First-principles data

## Zr$_2$Ti$_4$NbN$_7$ (space group R$\bar{3}$m), +1% (0001) biaxial strain
DFT-PBE results
density of states N(E) averaged over approximately E$_F$ ± 0.4 eV: 0.414 states/eV per atom
total energy per atom referenced to zero strain: 2.890 meV atom⁻¹
average in-plane stress (σ$_{xx}$ + σ$_{yy}$)/2 (tensile > 0): 4.484 GPa

## rock-salt SnSe (space group Fm-3m)
DFT-PBEsol results
Voigt–Reuss–Hill shear modulus: 32.75 GPa
Hill-averaged Young's modulus: 82.36 GPa
C$_{11}$: 149.4 GPa
C$_{12}$: 10.26 GPa
C$_{44}$: 18.71 GPa
Hill-averaged Poisson ratio: 0.258
lab value: SnSe (Pnma): shear modulus 9.7 GPa (ultrasonic pulse echo), Poisson's ratio 0.37 (ultrasonic pulse echo); SnSe (α, Pnma): Young's modulus 39 GPa

## CrTiCN (space group Pmmm), +2.4% (001) biaxial strain
DFT-PBE results
density of states N(E) averaged over approximately E$_F$ ± 0.4 eV: 0.227 states/eV per atom
maximum site-projected spin moment: 2.303 μ_B
total energy per atom referenced to zero strain: 18.48 meV atom⁻¹
average in-plane stress (σ$_{xx}$ + σ$_{yy}$)/2 (tensile > 0): 12.53 GPa

## Cd$_3$Zn$_3$S$_5$Se (space group Cm)
PET-OMAD-S (machine-learned potential) results
Voigt–Reuss–Hill shear modulus: 22.66 GPa
Hill-averaged Young's modulus: 60.83 GPa

## TaWC2 (space group P4/mmm), +1.5% biaxial strain in the (001) plane
DFT-PBE results
density of states N(E) averaged over approximately E$_F$ ± 0.2 eV: 0.409 states/eV per atom
Fermi-surface average of v$_F$: 8.178 10⁵ m/s

## SnGe$_2$N$_4$ (space group P2$_1$/m), -1% (100) biaxial strain
DFT (r2SCAN) results
total energy per atom referenced to zero strain: 2.587 meV atom⁻¹
average in-plane stress (σ$_{xx}$ + σ$_{yy}$)/2 (tensile > 0): -2.815 GPa

## HfWSe$_5$ (space group I4mm)
AM05 results
formation energy per atom: -0.13 eV per atom

## ZnAl$_2$SiO$_6$ (space group P4/mmm)
DFT-PBE results
remark: doubtful: it includes the strain energy of another functional's geometry
formation energy per atom: -1.17 eV per atom

## ordered GaP$_{0.25}$As$_{0.75}$ (space group Amm2), -1.5% (001) biaxial strain
DFT (r2SCAN) results
longest P bond length in the first coordination shell: 2.386 Å
relative change in the (001) interplanar spacing: 1.261 %

## Na$_2$H$_3$CO$_4$F (space group P2$_1$/m), +2% (010) biaxial strain
PBE+D3(BJ) results
remark: doubtful
directionally averaged hole effective mass (harmonic mean): 6.339 m₀

## Cd2Zn2S3Se (space group Pmm2)
PET-MAD-S 1.6+D3(BJ) (machine-learned potential) results
formation energy per atom: -0.90 eV per atom

## Au2Pb (space group Fd-3m), -1% biaxial strain in the (001) plane
PET-OMat-S (machine-learned potential) results
total energy per atom referenced to zero strain: 0.338 meV atom⁻¹
average in-plane stress (σ$_{xx}$ + σ$_{yy}$)/2 (tensile > 0): -0.242 GPa

## Sr2TiMoTe6 (space group P-3m1)
MACE-MPA-0 (machine-learned potential) results
remark: doubtful: it relaxed to a cell whose proportions differ from the given one's by over 8%
atomic volume: 31.2 Å3/atom

## ordered Ge$_{0.75}$Si$_{0.25}$ (space group R3m), (11$\bar{2}$0) biaxial strain, ε$_∥$ = +2.4%, ε$_⊥$ = 0
SevenNet-0 (machine-learned potential) results
total energy per atom referenced to zero strain: 10.20 meV atom⁻¹
average in-plane stress (σ$_{xx}$ + σ$_{yy}$)/2 (tensile > 0): 2.832 GPa

## Zr2OsCu (space group P4/mmm), +1.6% uniaxial strain along [110], other dimensions held
DFT-PBE results
total energy per atom referenced to zero strain: 3.195 meV atom⁻¹
applied uniaxial stress (σ > 0 for tension): 3.777 GPa

## ordered Si$_{0.5}$Ge$_{0.5}$ (space group Cm), +1% (001) biaxial strain
DFT-PBE results
lattice parameter a: 17.46 Å
lattice constant b: 4.011 Å
c-axis lattice parameter: 7.907 Å
crystal density: 3.725 g cm⁻³
⟨d$_{NN}$⟩: 2.418 Å
shortest center-to-vertex distance in the Si coordination polyhedron: 2.385 Å

## BaSrHfNbO$_6$ (space group Pmmm)
vdW-DF2 results
density of states N(E) averaged over approximately E$_F$ ± 0.2 eV: 0.315 states/eV per atom

## germanium monotelluride (space group P6$_3$/mmc)
PET-OMAD-S (machine-learned potential) results
compression modulus: 49 GPa
lab value: GeTe (R3m): bulk modulus 35 GPa (synchrotron powder XRD in a diamond anvil cell)

## Ba3Sc2O6 (space group I4/mmm)
DFT-PBEsol results
electron effective mass: 1.09 m₀

## zinc-blende mercuric selenide (space group F$\bar{4}$3m)
SCAN results
atomic volume: 29.1 Å3/atom
lab value: volume 28.07 Å³/atom (diffraction)

## Sr$_2$ScAsO$_6$ (space group P4/mmm)
PET-OMAD-S (machine-learned potential) results
C$_{44}$: 67.74 GPa

## hexagonal diamond tin (space group P6$_3$/mmc)
DFT-PBE results
atomic volume: 36.7 Å3/atom
lab value: Sn (I41/amd): volume 27.06 Å³/atom (298 K, diffraction)

## ordered Ge$_{0.5}$Si$_{0.5}$C (space group R3m), +0.5% (11$\bar{2}$0) biaxial strain
PBE0@PBE results
theoretical smallest valence-to-conduction band gap at the same k-point: 4.274 eV

## HfSi$_2$O$_6$ (space group C222)
DFT-PBE results
remark: doubtful: it includes the strain energy of another functional's geometry
formation energy per atom: -3.03 eV per atom

## C$_3$Si (space group P3m1)
DFT-PBEsol results
formation energy per atom: 0.43 eV per atom

## LiCuGa$_2$S$_4$ (space group Fmm2)
DFT-PBEsol results
crystal density: 3.741 g cm⁻³
⟨d$_{NN}$⟩: 2.288 Å

## MgGeO$_2$ (space group C2/m)
GLLB-SC results
directionally averaged hole effective mass (harmonic mean): 0.804 m₀

## TiSi$_3$C$_4$ (space group P3m1)
DFT (LDA) results
directionally averaged hole effective mass (harmonic mean): 0.588 m₀

## hexagonal pentatantalum trisilicide
PET-MAD-S 1.6 (machine-learned potential) results
atomic volume: 15.9 Å3/atom
lab value: Ta5Si3 (I4/mcm): volume 15.76 Å³/atom (diffraction)

## Ti$_3$VC$_4$ (space group Pm$\bar{3}$m)
DFT-PBEsol results
Hill-averaged Poisson ratio: 0.214
longitudinal sound velocity v$_l$ (polycrystalline): 10.25 km/s
transverse elastic wave velocity in the polycrystal: 6.187 km/s
Debye temperature from elastic constants: 957.5 K

## W$_3$VSi$_8$ (space group C2/m)
LAK results
remark: doubtful: it includes the strain energy of another functional's geometry
formation energy per atom: -0.25 eV per atom

## Si$_2$CN$_4$ (space group Aea2), +3.6% (001) biaxial strain
PBE0@PBE results
theoretical smallest valence-to-conduction band gap at the same k-point: 6.352 eV